DFT results

## face-centered cubic rhodium
SCAN results
longitudinal velocity of sound: 6.44 km s⁻¹
shear sound velocity: 3.68 km s⁻¹
Debye characteristic temperature: 509 K
measured: longitudinal speed of sound 6 km/s (polycrystal), transverse speed of sound 3470 m/s, or 3.47 km/s, Debye temperature 478 K (from elastic constants)

## trigonal Bi2Cs3I6Cl3 (P-3m1)
B3LYP results
remark: it relaxed far from the starting structure
calculated energy band gap: 3.42 eV
measured: band gap 2.07 eV

## zinc-blende ZnSe (F-43m), based on the r2SCAN crystal structure
PBE0 results
calculated energy band gap: 3.04 eV
measured: band gap 2.67 eV (cubic, 300 K)

## hexagonal TaPbSe2 (P-6m2)
revPBE results
atomic volume: 25.5 A^3/atom
measured: volume 23.96 Å³/atom (diffraction)

## rutile manganese(II) fluoride (P4_2/mnm)
PBE+U results
ε(0): 8.0

## perovskite potassium magnesium fluoride
r2SCAN0 results
calculated energy band gap: 11.12 eV

## cubic hafnium(IV) nitride (I-43d)
HSE results
calculated minimum direct band gap: 1.95 eV
measured: band gap 2.05 eV (soft X-ray absorption and emission spectroscopy)

## orthorhombic CdTbCsSe3 (Cmcm)
GGA-PBE results
atomic volume: 33.0 A^3/atom
measured: volume 31.23 Å³/atom (153 K, diffraction)

## rhombohedral indium fluoride (R-3c)
AM05 results
cell parameter a: 5.585 Å
cell length c: 14.399 Å
measured: a = 5.41, c = 14.377 Å (diffraction)

## YAg (Pm-3m)
MS2 results
cell parameter a: 3.613 Å
measured: a = 3.62 Å (CsCl type, 298 K)

## tetragonal Pb2CsBr5
r2SCAN+D4 results
heat of formation: -1.34 eV/atom

## hexagonal chromium gallium carbide (P6_3/mmc)
revPBE+D3 results
elastic stiffness coefficient c33: 361 GPa
elastic stiffness coefficient c44: 152 GPa
elastic stiffness coefficient c66: 136 GPa

## B20 iron monosilicide
r2SCAN-L results
atomic volume: 10.8 A^3/atom

## tetragonal CuTlSe2 (I-42d)
r2SCAN+D4 results
atomic volume: 25.4 A^3/atom
measured: volume 24.81 Å³/atom (diffraction)

## CdI2-type cobalt(II) bromide
HSEsol results
elastic stiffness coefficient c33: 6.4 GPa
elastic stiffness coefficient c44: 1.9 GPa
elastic stiffness coefficient c66: 23.3 GPa

## tetragonal pentaniobium trisilicide (I4/mcm)
PBE+D3 results
cell parameter a: 6.532 Å
cell length c: 11.776 Å
measured: a = 6.57, c = 11.881 Å (tetragonal)

## tetragonal dysprosium vanadate (I4_1/amd), based on the r2SCAN crystal structure
B3LYP results
remark: 4f levels left out
calculated energy band gap: 4.77 eV
measured: band gap 3.65 eV (powder, diffuse reflectance)

## rhombohedral potassium metaborate (R-3c)
vdW-DF3-opt2 results
calculated minimum direct band gap: 4.20 eV

## rhombohedral indium hydroxide (R-3)
r2SCANh results
heat of formation: -1.38 eV/atom
measured: In(OH)3 (Im-3): formation enthalpy -895 kJ/mol (298 K)

## monoclinic disodium octaborate (P2_1/c)
MS2 results
heat of formation: -2.44 eV/atom
measured: formation enthalpy -1413.2 kcal/mol (298 K)

## orthorhombic trinickel boride (Pnma)
HSE06+D3 results
atomic volume: 8.8 A^3/atom
measured: volume 9.48 Å³/atom (293 K, diffraction)

## EuBiW2O9 (Pnma)
HSE results
cell parameter a: 32.442 Å
lattice parameter b: 5.666 Å
cell length c: 3.992 Å
measured: a = 32.295, b = 5.652, c = 3.985 Å (293 K, diffraction, on the paper's own axes)

## Ruddlesden-Popper ZrBa2S4
r2SCAN+rVV10 results
cell parameter a: 4.959 Å
cell length c: 15.761 Å
measured: a = 4.854, c = 15.911 Å (single crystal, 100 K, single-crystal X-ray diffraction)

## schafarzikite (FeSb2O4)
HSE06+D3 results
remark: D3 may have made this false
heat of formation: -1.39 eV/atom